With HSE06, we obtain for MgCo2In [P4/mmm, No. 123] a theoretical band gap of 0.00 eV. With HSE06, we obtain for ordered BaZn0.5Hg0.5O2 [P2/m, No. 10] (1 + 1 superlattice) an onset of strong absorption (10 per μm) of 4.522 eV, a reflectance at 589 nm of 8.968 %, a refractive index at 589 nm of 1.855, an extinction coefficient at 589 nm of 0.000, a refractive index at 193 nm of 2.091 and an extinction coefficient at 193 nm of 0.618. With HSE06@PBE, we obtain for ZrSnSe2S2 [P-4, No. 81] (2 + 2 superlattice) a theoretical band gap of 1.98 eV. Calculations on Mg2Rh2Ga3 [C2/m, No. 12] with PET-OMat-S (machine-learned potential) yield a shear modulus (Hill average) of 36.13 GPa, a Young's modulus (Hill average) of 94.64 GPa, a highest zone-centre vibration of the computed cell of 265.9 cm⁻¹, a Poisson's ratio (Hill average) of 0.310, a longitudinal speed of sound in a polycrystal of 4.517 km/s and a transverse speed of sound in a polycrystal of 2.372 km/s. Calculations on ordered TiSe0.5S0.5 [P-3m1, No. 164] (4 + 4 superlattice) with N12 yield a density of states within about 0.4 eV of the Fermi level of 0.579 states/eV per atom. Calculations on a sheet of CaTlSCl with rev-vdW-DF2 yield an energy of formation of -1.66 eV per atom. Calculations on LiAuSe [Cmcm] with r2SCAN yield a hole mass (harmonic mean over directions) of 0.426 m_e. Calculations on ordered Si0.5Sn0.25Ge0.25 [P-4m2, No. 115] (1 + 1 superlattice) with MACE-MPA-0 (machine-learned potential) yield a volume of 24.5 Å³ per atom. With rev-vdW-DF2, we obtain for CVMo [P3m1] (3 + 3 superlattice) (remark: doubtful: it includes the strain energy of another functional's geometry) an energy of formation of -0.32 eV per atom. With PBEsol+DMFT, we obtain for TaWCo8Cu2 [P-4m2] (2 + 2 superlattice) a theoretical band gap of 0.00 eV. Calculations on CsAuSe2 [P4/mbm, No. 127] with HSE06 yield a theoretical band gap of 1.84 eV. With PBEsol+D3(BJ), we obtain for In3GaSe2S2 [Pm] (remark: doubtful: it includes the strain energy of another functional's geometry) an energy of formation of -0.60 eV per atom. With PBEsol, we obtain for platinum digermanide [Pnnm, No. 58] a volume of 17.4 Å³ per atom. Experiment gives PtGe2 (Pnnm) a volume of 17.39 Å³/atom (diffraction). Calculations on SrPd2GaSi [P4/nmm, No. 129] with HSE06 yield a density of states within about 0.4 eV of the Fermi level of 0.454 states/eV per atom. Calculations on MgMnSe2 [P4/mmm, No. 123] (1 + 1 superlattice) with MVS (remark: not the ground state) yield a theoretical band gap of 0.57 eV. With PBEsol, we obtain for Sr4RhAu [P4/mmm] (1 + 1 superlattice) an energy of formation of -0.32 eV per atom. Calculations on V2CoIrNi2Si6 [Pc] (2 + 2 superlattice) with MACE-MPA-0 (machine-learned potential) yield a bulk modulus of 152 GPa. Calculations on CrFeIr2 [Pmm2, No. 25] with RPA@PBEsol (remark: doubtful: it includes the strain energy of another functional's geometry) yield an energy of formation of -0.17 eV per atom. With TPSS, we obtain for Th2CuAgAs2O2 [P-4m2] a reflectance at 589 nm of 46.37 %, a refractive index at 589 nm of 4.394, an extinction coefficient at 589 nm of 1.918, a refractive index at 193 nm of 2.208 and an extinction coefficient at 193 nm of 1.704. With r2SCAN, we obtain for Hg2OTe [I-42d, No. 122] a reflectance at 589 nm of 37.21 %, a refractive index at 589 nm of 3.115, an extinction coefficient at 589 nm of 1.706, a refractive index at 193 nm of 1.704 and an extinction coefficient at 193 nm of 1.686. Calculations on ordered Hg0.5Cd0.5S0.5Te0.25Se0.25 [R3m, No. 160] (2 + 2 superlattice) with PBEsol yield a volume of 28.2 Å³ per atom. With PBEsol, we obtain for Ti2SiGe [Pmc21] (1 + 1 superlattice) a density of states within about 0.4 eV of the Fermi level of 0.407 states/eV per atom. Calculations on wurtzite magnesium sulfide [P6_3mc, No. 186] with BLYP+U yield a volume of 23.7 Å³ per atom. As measured, MgS (Fm-3m) has a volume of 17.61 Å³/atom (diffraction). With PBEsol, we obtain for Zr8NiPtAlGa [P422, No. 89] (1 + 1 superlattice) a volume of 19.4 Å³ per atom.